Calculated properties

K2MoO2S2 (C2/c), (001) surface, 4.1 Å film by r²SCAN → computed electronic band gap 2.90 eV
Mn2FeCo, (11-20) film, about 7 Å thick, with Ti for the outermost Mn by GGA-PBEsol (remark: doubtful) → computed electronic band gap 0.00 eV
Co2AgAl (P-6m2), (11-20) surface, 6.7 Å film by r2SCAN+rVV10 → computed electronic band gap 0.00 eV
MgNd<sub>2</sub>TiO<sub>6</sub> (P2<sub>1</sub>/c) by HSE → computed electronic band gap 4.84 eV
Ta2Al3 (Fdd2) by GGA-PBEsol → computed electronic band gap 0.00 eV
La<sub>2</sub>Fe<sub>2</sub>CoPtB<sub>4</sub> (C222) by r²SCAN → computed electronic band gap 0.00 eV
Mg<sub>2</sub>LaSnGe (I4mm) by GGA-PBEsol → computed electronic band gap 0.00 eV
RbScHgBr<sub>6</sub>(11-20) slab (P312), slab thickness = 14.1 Å by HSE → computed electronic band gap 3.59 eV
La3Ag2Al4, (001) film, about 8 Å thick (on the ordered crystal's own axes), with Mg for the outermost Al by GGA-PBEsol → computed electronic band gap 0.00 eV
Au<sub>2</sub>Cu<sub>3</sub>InSn<sub>6</sub>(10-10) slab (P-3m1), slab thickness = 11.2 Å by HSE12 → computed electronic band gap 0.00 eV
YTaN<sub>2</sub>(10-10) slab (R-3m), slab thickness = 5.6 Å by BLYP → computed electronic band gap 0.00 eV
Ir<sub>3</sub>Rh<sub>3</sub>Pt(10-11) slab (R-3), slab thickness = 11.2 Å by HSE → computed electronic band gap 0.00 eV
Pd<sub>2</sub>InGa(11-20) slab (P6<sub>3</sub>/mmc), slab thickness = 8.3 Å by r2SCAN+SOC → computed electronic band gap 0.00 eV
magnesium bismuthide(0001) slab (R-3c), slab thickness = 11.5 Å by HSE → computed electronic band gap 1.01 eV; vs experimental value: Mg3Bi2 (amorphous): optical gap = 0.15 eV (film, possibly lowered by composition fluctuations, optical measurements)
perovskite-type CeRh<sub>3</sub>B by v2-sregTM → computed electronic band gap 0.00 eV; vs experimental value: band gap = 0 eV (a metal, no gap)
SrCaTi<sub>2</sub>O<sub>6</sub>(100) slab (I-42m), slab thickness = 8.1 Å by HSE → computed electronic band gap 3.91 eV
LaNiIn (P-62m), (10-10) surface, 12.8 Å film by HSE → computed electronic band gap 0.00 eV
Hf<sub>3</sub>C<sub>2</sub>N (P-3m1) by r²SCAN → computed electronic band gap 0.00 eV
CoPd3 (P4/mmm), (110) surface, 5.7 Å film by GGA-PBEsol → computed electronic band gap 0.00 eV
TiVO<sub>4</sub>(010) slab (Pmc2<sub>1</sub>), slab thickness = 8.7 Å by r²SCAN → computed electronic band gap 0.24 eV
TaNbW<sub>4</sub> (P-3m1) by r2SCAN+D3(BJ) → computed electronic band gap 0.00 eV
YLuS<sub>2</sub>Te (C2) by GGA-PBEsol (remark: doubtful: it relaxed to a cell whose proportions differ from the given one's by over 8%) → computed electronic band gap 1.54 eV
YAgSTe (C2/m) by r2SCAN0 → computed electronic band gap 3.11 eV
germanium nitride (I-43d) by GLLB-SC → computed electronic band gap 3.42 eV